Simulation summary

| Formula | Symmetry | Case | measured | Method | Volume [Å³ per atom] |
|---|---|---|---|---|---|
| TiSiC2 | P3m1 | pressurized to 9 GPa | - | PET-MAD-S 1.6 (machine-learned potential) | 11.1 |
| ordered TiSi0.75Ge0.25 | C2/m | - | - | PBE | 15.0 |
| ordered InSe0.75S0.25 | R3m | - | - | CHGNet 0.3.0+D3(BJ) (machine-learned potential) | 28.3 |
| LaVSe4 | P-6m2 | - | - | r2SCAN+rVV10 | 26.1 |
| AgHg2InSe4 | Cm | - | - | MACE-MPA-0 (machine-learned potential) | 30.2 |
| cubic perovskite LaAlO3 | - | (001) in-plane biaxial strain of -0.5% | unstrained LaAlO3 (Pm-3m): volume 11.08 Å³/atom (diffraction) | PBEsol | 10.6 |
| Mo2Co | Fm-3m | - | - | AM05 | 15.1 |
| ScGe | Cmcm | - | - | PET-MAD-S 1.6 (machine-learned potential) | 19.1 |